Computed values

At the HISS level, Sc4SbS2 in Cmcm, No. 63 (biaxially strained by -4.5% in the (001) plane) shows a theoretical energy band gap of 0.0 eV. At the LDA level, HfLaSbO6 in P312, No. 149 shows a theoretical energy band gap of 3.3 eV. At the r2SCAN level, PbCuDy in P6_3mc, No. 186 shows a theoretical energy band gap of 0.0 eV. At the r2SCAN level, AgNi4Ca2Sb3 in P-4m2, No. 115 shows a theoretical energy band gap of 0.0 eV. At the r2SCAN+rVV10 level, HfNb2Mo in Immm (on the lattice of TiNb2Mo) shows a theoretical energy band gap of 0.0 eV. At the PBEsol+DMFT level, CoFeSi in Pnma, No. 62 (biaxially strained by +1.2% in the (010) plane) shows a theoretical energy band gap of 0.0 eV. At the r2SCAN+SOC level, Pb2SnRh6Ti3 in Immm, No. 71 shows a theoretical energy band gap of 0.0 eV. At the HSE12 level, Sb2AlNAs2 in P-3m1, No. 164 shows a theoretical energy band gap of 0.0 eV. At the HSE06 level, pyrochlore Sn2Gd2O7 (under +1.8% shear between [110] and [001]) shows a theoretical energy band gap of 4.4 eV. As measured, unstrained Sn2Gd2O7 (Fd-3m) has a band gap of 4.9 eV (experimental value quoted from Pei et al.). According to HSE06, GaLuO3 in Imma, No. 74 has a theoretical energy band gap of 5.3 eV. According to LDA, Bi2CuAgO2S2 in P-4m2, No. 115 has a theoretical energy band gap of 0.4 eV. At the HSE06+D3(BJ) level, GaAlNBi in Pmn2_1, No. 31 (biaxially strained by +2.4% in the (010) plane) shows a theoretical energy band gap of 0.0 eV. At the PBEsol level, Ag3Ni4Co in P4mm, No. 99 (biaxially strained by -1.5% in the (100) plane) shows a theoretical energy band gap of 0.0 eV. At the GW (G0W0@HSE06) level, GaBP2 in P-4m2 shows a theoretical energy band gap of 1.6 eV. According to HSE06, Cd3BeTe4 in P-4m2, No. 115 has a theoretical energy band gap of 1.9 eV. At the GW (G0W0@PBEsol) level, ZnMgSr4Sb4 in Cm, No. 8 (biaxially strained by -1.5% in the (001) plane) shows a theoretical energy band gap of 1.3 eV.